r2SCAN predicts that orthorhombic Co-Pt-Pd compound CoPt6Pd5 [Cmmm] has a magnetization M of 0.47 μB per atom.

rev-vdW-DF2 gives trigonal ordered Sn0.5Si4.5C [P3m1] a N(E) within ~0.4 eV of E_F of 0.152 states/eV per atom.

PBEsol+D3(BJ) gives SrAu3Al2 [P6/mmm] (remark: doubtful) a N(E) within ~0.2 eV of E_F of 0.362 states/eV per atom.

N12 gives cubic antiperovskite Ba3SnO (at 6 GPa) a mean atomic volume of 28.1 Å^3/atom. Measurements on Ba3SnO (Pm-3m) at ambient pressure find a volume of 32.34 Å³/atom (diffraction).

PBEsol predicts that Mn2C [Pnnm] has a formation energy per atom of -0.11 eV/atom.

PBEsol predicts that rhombohedral PbZn3Te4 (lead zinc telluride) [R3m] has a hole effective mass (harmonic mean over directions) of 0.411 m₀.

SevenNet-0 (machine-learned potential) gives tetragonal Ta-Nb-Mn-Mo compound Ta8Nb2MnMo [I4/mmm] (remark: without LO-TO splitting) a maximum zone-center phonon frequency (no LO-TO splitting) of 152 cm⁻¹.

r2SCAN predicts that rhombohedral CsIO3 (cesium iodate) [R3m] has a mean atomic volume of 20.5 Å^3/atom. In the lab, CsIO3 (R3m) shows a volume of 20.37 Å³/atom (296 K, diffraction).

SG4 gives tetragonal ZnIn2GeAs4 [I-42m] a bulk modulus B of 61 GPa.

PET-MAD-S 1.6+D3(BJ) (machine-learned potential) predicts that monoclinic Bi6S2Te7 [C2/m] has a mean atomic volume of 33.0 Å^3/atom.

PBEsol+D3 predicts that monoclinic C25H23NO [C2] (remark: doubtful: it includes the strain energy of another functional's geometry) has a formation energy per atom of -0.01 eV/atom.

LDA gives triclinic C10H14O4Pt [P-1] (at 3 GPa) a hole effective mass (harmonic mean over directions) of 1.459 m₀.

r2SCAN gives tetragonal Fr2NiH4 (francium nickel hydride) [I4/mmm] a mean atomic volume of 24.3 Å^3/atom.

PBEsol predicts that tetragonal Eu-Mg-Ag compound EuMg2Ag4 [I4/mmm] has a reflectivity R(λ = 589 nm) of 72.59 %, a refractive index at 589 nm of 1.294, an absorption index k at 589 nm of 3.690, a refractive index at 193 nm of 0.879 and an absorption index k at 193 nm of 1.388.

HSE06 predicts that orthorhombic Ga3AlNBi3 [Pmm2] has a mean atomic volume of 25.1 Å^3/atom.

HSE06 gives tetragonal Mg-Ag-Al-In compound Mg8Ag6AlIn [I4/mmm] a formation energy per atom of -0.18 eV/atom.

PBEsol predicts that monoclinic V-Cr-Ta compound V8CrTa [C2/m] has a mean atomic volume of 13.2 Å^3/atom.

r2SCAN+D3(BJ) gives orthorhombic La-Rh-Ag compound La4RhAg3 [Pmm2] (-1.5% biaxial strain in the (100) plane) a N(E) within ~0.2 eV of E_F of 0.832 states/eV per atom, a strain energy E_s of 2.905 meV per atom and a direction-averaged in-plane stress σ_ip (positive for tension) of -1.111 GPa.

r2SCAN predicts that tetragonal Nb3B2 (niobium boride) [P4/mbm] (+2.4% biaxial strain in the (001) plane) has a strain along the (001) plane normal of -1.240 %.

WC gives orthorhombic Zn2Ge2PAs3 [Amm2] a N(E) within ~0.4 eV of E_F of 0.178 states/eV per atom.

optB88-vdW gives cubic Fe-Ir-Pt-Ga compound FeIrPtGa [F-43m] a magnetization M of 0.85 μB per atom.

DSH predicts that rhombohedral SrZnO2 (strontium zinc oxide) [R-3m] (+2% biaxial strain in the (10-10) plane, other dimensions held) has a calculated minimum vertical band gap of 5.750 eV. Measurements on SrZnO2 (Pnma) find a band gap of 3.95 eV (nanostructure, optical absorption edge).

HSE06 predicts that monoclinic Ga2Al3AsSb4 [Cm] has a calculated energy gap of 1.13 eV.

r2SCAN predicts that tetragonal Li4OBr2 [I4/mmm] (+2% biaxial strain in the (110) plane, other dimensions held) (remark: doubtful: the differences between the cells may be largely numerical noise or rounding) has a strain energy E_s of 2.529 meV per atom.

PBEsol predicts that orthorhombic In2BiSe (indium bismuth selenide) [Imma] has a calculated density of 7.896 g/cm^3, a mean distance to the closest neighbouring atom of 2.974 Å, a unit-cell parameter a of 8.341 Å, a lattice parameter b of 12.08 Å and a c-axis length of 8.644 Å.

r2SCAN predicts that trigonal Ga4N2PAs [P3m1] (P3m1 order with 20% unlike pairs) has a mean atomic volume of 16.1 Å^3/atom.

TM gives CoNi7Si2Ge2 [Pm] (at 10 GPa) a N(E) within ~0.4 eV of E_F of 0.448 states/eV per atom.

LDA predicts that trigonal Ni-Cu compound Ni7Cu2 [P-31m] (at 12 GPa) has a magnetization M of 0.36 μB per atom.

mBJ predicts that chalcopyrite-type CuPN2 (-2.4% uniaxial strain along [001]) has a calculated minimum vertical band gap of 2.618 eV.

HSE06 predicts that tetragonal Tl-Al compound Tl8Al [I4/mmm] has a calculated energy gap of 0.00 eV.

sX-LDA predicts that rhombohedral HNiOF [R3m] (spins parallel) has a calculated energy gap of 5.81 eV.

BEEF-vdW predicts that hexagonal Ti4NiGaN2 (titanium nickel gallium nitride) [P-6m2] has a N(E) within ~0.2 eV of E_F of 0.762 states/eV per atom.